Calculated properties

In4PSb3 (P3m1), -0.8% biaxial strain in the (0001) plane; DFT (PBEsol); theoretical electronic band gap: 0.0 eV
HfNF (F-43m); r2SCAN+D3(BJ)-ATM; relative permittivity εr (electronic contribution, averaged over directions): 5.615
tetragonal LaBiAl2O6 (P4/nbm, #125); DFT (PBE); conduction-band effective mass: 0.61 m_e
monoclinic Cd4S2SeTe (Pm, #6); rev-vdW-DF2 (remark: doubtful: it relaxed to a cell whose proportions differ from the given one's by over 8%); atomic volume: 24 Å³ per atom
orthorhombic AlPb2VO6 (Amm2, #38); DFT (LDA); formation energy per atom: -2.4 eV/atom
TaSbO5 (Cmcm); DFT (r2SCAN); mass density: 4.986 g/cm^3; mean nearest-neighbour (NN) spacing: 1.890 Å; lattice parameter a: 7.446 Å; unit-cell parameter b: 9.205 Å; length of lattice vector c: 7.439 Å; average nearest-neighbor distance at the 5-coordinate Sb site: 1.894 Å
hexagonal Si (P63/mmc, #194); PET-OMAD-S (machine-learned potential); atomic volume: 14 Å³ per atom [experimental value: Si (Fd-3m): volume = 20.02 Å³/atom (diffraction)]
B3NP2 (Imm2); DFT (PBE); direction-averaged hole mass mh (harmonic mean): 0.289 m_e
orthorhombic HfTi2O6 (C222, #21), constrained to the GeTi2O6 lattice; PBE0; theoretical direct gap Eg,dir: 6.637 eV
orthorhombic SnGeSi2O8 (Cmmm, #65); optB88-vdW; direction-averaged hole mass mh (harmonic mean): 1.463 m_e
anatase-type ZrO2, -2% isotropic strain within the (110) plane; DFT (PBEsol); theoretical electronic band gap: 3.8 eV [experimental value: unstrained ZrO2 (phase not stated): band gap = 5.8 eV]
rutile CrO2 (P42/mnm, #136); DFT (PBEsol); lattice parameter a: 4.400 Å; length of lattice vector c: 2.895 Å; mass density: 4.978 g/cm^3; mean nearest-neighbour (NN) spacing: 1.887 Å; minimum first-shell distance around Cr: 1.887 Å; distance from Cr to its farthest first-shell neighbor: 1.895 Å [experimental value: a = 4.421 Å (rutile), density = 4.89 g/cm³ (rutile, X-ray density)]
rhombohedral WRu3O8 (R-3, #148); DFT (PBEsol); theoretical electronic band gap: 0.0 eV
trigonal InAsO4 (P3121, #152); MACE-MPA-0 (machine-learned potential); atomic volume: 17 Å³ per atom
tetragonal FeNi2 (I4/mmm, #139); AM05; magnetic moment: 1.3 Bohr magnetons per atom [experimental value: FeNi2 (alloy, Fm-3m): saturation moment per atom = 1.444 μB (2 K, SQUID)]
SiGeC4As8 (P-43m); DFT (PBE); mass density: 1.198 g/cm^3; mean nearest-neighbour (NN) spacing: 1.883 Å; lattice parameter a: 10.12 Å; mean first-shell distance at the As site: 1.764 Å
rock-salt MgSe (Fm-3m, #225); GW (G0W0@PBEsol); theoretical electronic band gap: 3.0 eV [experimental value: MgSe (zincblende, F-43m): band gap = 4.0 eV]
tetragonal YTaO4 (P-4m2, #115); CHGNet 0.3.0 (machine-learned potential); atomic volume: 12 Å³ per atom [experimental value: YTaO4 (P2/c): volume = 12.21 Å³/atom (diffraction)]
tetragonal SnSi2Ge3 (I-4m2, #119), under biaxial strain of +3% in the (001) plane, other dimensions fixed; GFN1-xTB (tight binding); E_strain: 20.39 meV/atom; mean in-plane stress (negative in compression): 4.070 GPa
hexagonal Ni2In (P63/mmc), at 1.5 GPa; vdW-DF-cx (remark: doubtful: the average over energy may be far from the value at the Fermi level itself, and can even change the other way); N(E) within ~0.2 eV of EF: 0.687 states/eV per atom
MnI2 (C2/m), -0.8% uniaxial strain along [010]; DFT (LDA); magnetic moment: 0.0 Bohr magnetons per atom
GeSb2Se4 (R3m); DFT (PBEsol); theoretical electronic band gap: 0.2 eV
rhombohedral ScGa2AlO6 (R3, #146), under biaxial strain of -2.25% in the (0001) plane, other dimensions fixed; DFT (PBEsol); low-frequency dielectric constant: 14
FeB-type TiB, under biaxial strain of +3% in the (100) plane, other dimensions fixed; DFT (PBE); mean nearest-neighbour (NN) spacing: 2.116 Å; minimum first-shell distance around Ti: 2.387 Å; distance from Ti to its farthest first-shell neighbor: 2.653 Å